DFT results

optB88-vdW run on KInS2 in C2/c finished: heat of formation = -1.05 eV per atom
DFT (PBE) run on rock-salt RbBr in Fm-3m finished: heat of formation = -1.77 eV per atom; vs measured: formation enthalpy -93.5 kcal/mol (298 K)
BLYP run on zero-dimensional perovskite tetracesium lead hexabromide finished: heat of formation = -1.67 eV per atom
r2SCAN+D3 run on defect chalcopyrite zinc selenogallate finished: heat of formation = -0.77 eV per atom
BEEF-vdW run on NaCl-type sodium bromide finished: heat of formation = -1.64 eV per atom; vs measured: formation enthalpy -361 kJ/mol, or -1.87 eV/atom (cubic, 298 K)
r2SCAN+rVV10 run on NaSb in P21/c finished: heat of formation = -0.44 eV per atom; vs measured: formation enthalpy -64 kJ/mol (298 K, thermochemical tables)
rev-vdW-DF2 run on Hg2SO4 in P2/c finished: heat of formation = -0.98 eV per atom; vs measured: formation enthalpy -741.99 kJ/mol (298 K)
PET-OMATPES (a learned potential that was trained on r2SCAN), at its own relaxed structure and not DFT's run on FeBr2 (iron dibromide) in P-3m1 finished: heat of formation = -0.72 eV per atom; vs measured: formation enthalpy -251 kJ/mol (298 K)
r2SCAN+D3 run on CeNiC2 in Amm2 finished: heat of formation = -0.33 eV per atom
DFT (LDA) run on LiBaB9O15 in R-3c finished: heat of formation = -2.82 eV per atom
r2SCAN-L run on cuprostibite (dicopper antimonide) finished: heat of formation = 0.06 eV per atom; vs measured: formation enthalpy -2.75 kcal/mol
r2SCAN+rVV10, corrected for spin-orbit coupling run on Tl2CdSnSe4 in I-42m finished: heat of formation = -0.52 eV per atom
DFT (LDA) run on magnetite (triiron tetraoxide) finished: heat of formation = -1.39 eV per atom; vs measured: formation enthalpy -1120.5 kJ/mol (cubic, 298 K)
r2SCAN0 run on Ni2NbAl in Fm-3m finished: heat of formation = -0.40 eV per atom
PBE+D3 run on YB4 (yttrium tetraboride) in P4/mbm finished: heat of formation = -0.64 eV per atom; vs measured: formation enthalpy -261.7 kJ/mol (UB4 type, 298 K, reaction calorimetry with Pt)
RPBE run on B2 RhGa in Pm-3m finished: heat of formation = -0.65 eV per atom; vs measured: formation enthalpy -146.4 kJ/mol, or -0.7587 eV/atom (powder, high-temperature direct synthesis calorimetry)